First-principles data

Bi2Sb4Se6Te3 (C2/m); PBE+D3(BJ); volume 29 A^3/atom
TaSi4C5 (Cm); MACE-MPA-0 (machine-learned potential); volume 11 A^3/atom
palladium(II) selenide (PdSe) (P42/mmc); LDA; volume 21 A^3/atom [expt.: PdSe (P42/mbc): volume 19.50 Å³/atom (153 K, diffraction)]
anatase-type tin dioxide; revTPSS; volume 14 A^3/atom [expt.: SnO2 (P42/mnm): volume 11.92 Å³/atom (diffraction)]
zinc-blende indium phosphide (F-43m); PET-MAD-S 1.6 (machine-learned potential); volume 26 A^3/atom [expt.: volume 25.41 Å³/atom (diffraction)]
zinc-blende ZnS; MACE-MPA-0+D3(BJ) (machine-learned potential); volume 19 A^3/atom [expt.: volume 19.09 Å³/atom (diffraction)]
GaAl5Sb6 (Pmm2); PBE; volume 30 A^3/atom
zinc-blende AlAs (F-43m); PET-MAD-S 1.6+D3(BJ) (machine-learned potential); volume 23 A^3/atom [expt.: volume 22.67 Å³/atom (diffraction)]
MnFe2Co (Cmmm); MEAM (force field); volume 12 A^3/atom
Ge3C (P-6m2); PBEsol; volume 17 A^3/atom
TiPtSiGe (Pmn21); PET-OMAD-S (machine-learned potential); volume 16 A^3/atom
Hf4S5Se2Te (Cm); PET-MAD-S 1.6 (machine-learned potential); volume 25 A^3/atom
L12 MgAg3 (Pm-3m); PET-OMat-S (machine-learned potential); volume 18 A^3/atom [expt.: volume 17.34 Å³/atom (diffraction)]
Fe3WCo2Ni2 (Cmm2); LDA; volume 11 A^3/atom
HfTa2C3 (I4/mmm); MACE-MPA-0 (machine-learned potential); volume 12 A^3/atom
hafnium titanate (HfTiO4) (P-421m); SevenNet-0 (machine-learned potential); volume 12 A^3/atom
pyrite-type osmium diselenide; PET-OMat-S (machine-learned potential); volume 18 A^3/atom [expt.: volume 17.52 Å³/atom (diffraction)]
β-TaNO (P21/c); MACE-MPA-0 (machine-learned potential); volume 11 A^3/atom [expt.: volume 10.76 Å³/atom (diffraction)]
rock-salt indium nitride (Fm-3m); RPBE; volume 14 A^3/atom [expt.: InN (P63mc): volume 15.39 Å³/atom (diffraction)]
Hf2ZrS6 (C2/m); PET-OMAD-S+D3(BJ) (machine-learned potential); volume 20 A^3/atom
W2Se3S (Cm); PBE+D3(BJ); volume 19 A^3/atom
Pb2HfZrS6 (Pmc21); LDA; volume 22 A^3/atom
Ag9GaSn2 (P-3m1); PBEsol; volume 18 A^3/atom
germanium diselenide (GeSe2) (Fdd2); PBE; volume 34 A^3/atom